DFT results

Task: estimate the PBE result for ordered Cd0.5Zn0.5S0.5Se0.5 in P3m1 (remark: without LO-TO splitting).
Answer: highest zone-center phonon 281 cm⁻¹

Q: What does PBE+D3(BJ) give for BiSbTe2 in P3m1 ((0001) biaxial strain, ε∥ = -3.6%, ε⊥ = 0) (remark: without LO-TO splitting)?
A: The highest zone-center phonon is 175 cm⁻¹.

Task: estimate the MACE-MPA-0 (machine-learned potential) result for HfZrO4 in I41md (remark: without LO-TO splitting).
Answer: highest zone-center phonon 736 cm⁻¹

Task: estimate the PBEsol+D3(BJ) result for ordered AlP0.6As0.4 in I-4m2 (remark: without LO-TO splitting).
Answer: highest zone-center phonon 466 cm⁻¹

Q: What does PBE give for MgS2 in P63/mmc (remark: without LO-TO splitting)?
A: The highest zone-center phonon is 493 cm⁻¹.

Q: What does r2SCAN give for VMoN2 in P-3m1 (remark: without LO-TO splitting)?
A: The highest zone-center phonon is 621 cm⁻¹.

Task: estimate the MACE-MPA-0 (machine-learned potential) result for GeSi5C5Sn in P3m1 (remark: without LO-TO splitting).
Answer: highest zone-center phonon 791 cm⁻¹

Q: What does PBEsol give for ordered Ga0.75Al0.25N in P-43m (remark: without LO-TO splitting)?
A: The highest zone-center phonon is 693 cm⁻¹.

Task: estimate the PET-OMat-S (machine-learned potential) result for alpha-CsPbBr3 (+3% (111) biaxial strain) (remark: without LO-TO splitting).
Answer: highest zone-center phonon 68 cm⁻¹

Task: estimate the PBEsol result for BP in F-43m (constrained to the BAs lattice) (remark: without LO-TO splitting).
Answer: highest zone-center phonon 684 cm⁻¹
Experiment gives unstrained BP (zinc blende, F-43m) a highest zone-centre phonon of 794 cm⁻¹ (300 K, Raman scattering).

Task: estimate the PET-OMAD-S+D3(BJ) (machine-learned potential) result for Cd5Se2Te3 in I-4m2 (remark: without LO-TO splitting).
Answer: highest zone-center phonon 187 cm⁻¹

Task: estimate the rev-vdW-DF2 result for Ag2HfMoF12 in Cmmm (remark: doubtful; without LO-TO splitting).
Answer: highest zone-center phonon 696 cm⁻¹

Task: estimate the MACE-MPA-0 (machine-learned potential) result for MgLu4Pd2Zn in R-3m (remark: without LO-TO splitting).
Answer: highest zone-center phonon 211 cm⁻¹

Q: What does PBEsol give for SnSi3C4 in P-43m (-3.6% uniaxial strain along [111]) (remark: without LO-TO splitting)?
A: The highest zone-center phonon is 809 cm⁻¹.

Task: estimate the PBEsol result for spinel Hf3N4 (remark: without LO-TO splitting).
Answer: highest zone-center phonon 814 cm⁻¹

Q: What does PBEsol give for rhombohedral Ba2BiTaO6 (+0.8% (0001) biaxial strain) (remark: without LO-TO splitting)?
A: The highest zone-center phonon is 751 cm⁻¹.

Q: What does SevenNet-l3i5 (machine-learned potential) give for Ba2AlTaO6 in Fm-3m (remark: without LO-TO splitting)?
A: The highest zone-center phonon is 744 cm⁻¹.

Task: estimate the LDA result for Cu3Zn3OS5 in P3m1 (remark: without LO-TO splitting).
Answer: highest zone-center phonon 670 cm⁻¹

Task: estimate the SevenNet-0 (machine-learned potential) result for ordered Sn0.125Ge0.125Si0.75 in P-42m (remark: without LO-TO splitting).
Answer: highest zone-center phonon 400 cm⁻¹

Task: estimate the PBEsol result for Mg2Zn2SSe3 in P3m1 (-1% biaxial strain in the (0001) plane) (remark: without LO-TO splitting).
Answer: highest zone-center phonon 345 cm⁻¹

Q: What does SevenNet-l3i5+D3(BJ) (machine-learned potential) give for wurtzite CdS in P63mc (+2% biaxial strain in the (10-10) plane) (remark: without LO-TO splitting)?
A: The highest zone-center phonon is 281 cm⁻¹.
In the lab, CdS (F-43m) shows a highest zone-centre phonon of 246 cm⁻¹ (film, 4.1 nm, 100 K, in situ resonant Raman).

Task: estimate the LDA result for ordered Sn0.5Ge0.5O in P4/nmm (+1.5% (001) biaxial strain) (remark: without LO-TO splitting).
Answer: highest zone-center phonon 535 cm⁻¹

Task: estimate the MACE-MPA-0 (machine-learned potential) result for Au3NiSn4 in P-3m1 (remark: without LO-TO splitting).
Answer: highest zone-center phonon 208 cm⁻¹

Task: estimate the PBEsol result for HfGe3O8 in P-42m (remark: without LO-TO splitting).
Answer: highest zone-center phonon 818 cm⁻¹